Crystal & Symmetry & System & Method & Result & experiment \\
\hline
trigonal CuAgIrRu & No. 156 & - & GGA-PBEsol & formation energy 0.2 eV/atom & - \\
trigonal Bi$_{2}$Pb$_{2}$Ca & No. 164 & - & LDA & volume 34 Å³/atom & - \\
zinc-blende ZnS & No. 216 & uniaxial [001] strain of -1.5% & HSE06@PBE & calculated band gap 3.4 eV & unstrained ZnS (zincblende, F-43m): band gap = 3.7 eV (300 K) \\
cubic Ta & No. 229 & - & GGA-PBEsol & volume 18 Å³/atom & volume = 18.01 Å³/atom (diffraction) \\